DFT results

formula, symmetry, system, functional, result, lab value
SiAsTe3, "R-3, no. 148", -, r²SCAN+rVV10, shallow-acceptor binding energy (hydrogenic effective-mass model) 7.0 meV; effective Bohr radius of a hydrogenic acceptor 25.6 Å; total (electronic + ionic) dielectric constant ε0 for screening of a point charge 39.2, -
Cu7Au5(100) surface, "P4/mmm, no. 123", -, r2SCAN, surface formation energy 1.35 J/m^2, -
Lu7Bi8MnO32, C2, -, B3LYP, theoretical Eg 1.44 eV, -
Ba6Si2O, "P21/c, no. 14", antisite Si on the O sublattice, the study of a defect in DD-RSH-CAM (with r²SCAN's lattice and size correction), deepest defect level from the nearest band edge (DD-RSH-CAM) 0.09 eV, -
KSmTe2, "R-3m, no. 166", -, "the study of doping limits (r²SCAN+rVV10, against HSE06's band edges)", n-type Fermi-level pinning position below the conduction band edge -0.62 eV; p-type Fermi-level pinning energy above the valence-band maximum -0.16 eV, -
Ag26CuF27, Fm-3m, -, r2SCAN, calculated density 7.06 g/cm3; decomposition energy (negative if stable) 35 meV per atom; cohesive energy Ec 3.03 eV per atom; D(EF) 0.21 per eV per atom, -
hexagonal tantalum diboride(10-11) surface, -, -, r2SCAN, electron work function 4.43 eV, TaB2 (P6/mmm): work function 4.09 eV (298 K)
Nb3SbTe3, "P63/m, no. 176", -, r2SCAN, compression modulus 68 GPa, -
wurtzite magnesium telluride, -, -, r2SCAN, V/N 33.8 A^3/atom, volume 33.00 Å³/atom (diffraction)
tetragonal VIr, -, -, r2SCAN, V/N 13.7 A^3/atom, volume 13.79 Å³/atom (diffraction)
holmium oxyfluoride (HoOF), "R-3m, no. 166", -, vdW-DF3-opt2, formation energy per atom -4.12 eV per atom, "formation enthalpy -1220 kJ/mol, or -4.21 eV/atom (powder, 298 K, oxide melt drop solution calorimetry)"
CuHg2AlTe4, "Pmn21, no. 31", -, "the study of doping limits (r²SCAN+rVV10, against HSE06's band edges)", n-type Fermi-level pinning position below the conduction band edge 0.42 eV; p-type Fermi-level pinning energy above the valence-band maximum 0.03 eV, -
LaNi4O(AsO3)(AsO4)2, "P1, no. 1", -, r2SCAN, compression modulus 87 GPa, -
Ba7Bi3O2, I4/mmm, -, r²SCAN+rVV10, net magnetization 0.00 Bohr magnetons per atom, -
Mg2Ge2As3P(30-1) surface, "C2, no. 5", -, r2SCAN, r2SCAN molecular adsorption energy of H2 -0.11 eV, -
LaMgNi2Ge2(01-12) surface, "P-3m1, no. 164", -, r2SCAN, r2SCAN molecular adsorption energy of NH3 -0.99 eV, -